Calculated properties

## PbO2 [I4/m]
rev-vdW-DF2 results
remark: doubtful: it includes the strain energy of another functional's geometry
formation energy: -0.95 eV/atom
lab value: PbO2 (plattnerite, P42/mnm): formation enthalpy = -277.4 kJ/mol (298.15 K)

## AlInBAs3 [Pm]
hybrid DFT (HSE06) results
formation energy: -0.13 eV/atom

## Co2Al5 intermetallic [P6_3/mmc]
vdW-DF-cx results
remark: doubtful: it includes the strain energy of another functional's geometry
formation energy: -0.47 eV/atom
lab value: formation enthalpy = -290 kJ/mol (experimental value quoted from de Boer et al.)

## La6Te3SeS2 [C2/m]
vdW-DF results
remark: doubtful: it includes the strain energy of another functional's geometry
formation energy: -1.88 eV/atom

## ZrW2 intermetallic [P6_3/mmc]
DFT (PBEsol) results
formation energy: -0.11 eV/atom

## ordered Al0.75In0.25Se [Cm]
rev-vdW-DF2 results
formation energy: -0.67 eV/atom

## ordered HgGeP1.5As0.5 [C2]
SevenNet-l3i5+D3(BJ) (machine-learned potential) results
formation energy: 0.07 eV/atom

## Ba2VS4 [I4/mmm]
DFT (r2SCAN) results
formation energy: -1.85 eV/atom

## Lu2Sc2InN5 [C2]
DFT (PBEsol) results
formation energy: -1.56 eV/atom

## RuCo2Cu intermetallic [I-4m2]
rev-vdW-DF2 results
remark: doubtful: it includes the strain energy of another functional's geometry
formation energy: 0.27 eV/atom

## aluminum indium gallium selenide (AlIn4GaSe6) [Cm]
r²SCAN+D3(BJ) results
formation energy: -0.69 eV/atom

## SrMgPtGa2 intermetallic [Imm2]
TM results
remark: doubtful: it includes the strain energy of another functional's geometry
formation energy: -0.57 eV/atom

## Y3FeAl3Sn2 intermetallic [P-62m]
PET-OMat-S (machine-learned potential) results
formation energy: -0.56 eV/atom

## indium bismuth telluride (InBiTe) [Pnma]
LAK results
remark: doubtful: it includes the strain energy of another functional's geometry
formation energy: -0.33 eV/atom

## gallium tin telluride (GaSnTe) [R-3m]
vdW-DF3-opt1 results
formation energy: -0.14 eV/atom

## BiBaSbB2O7 [R3]
PBEsol+D3(BJ) results
formation energy: -2.23 eV/atom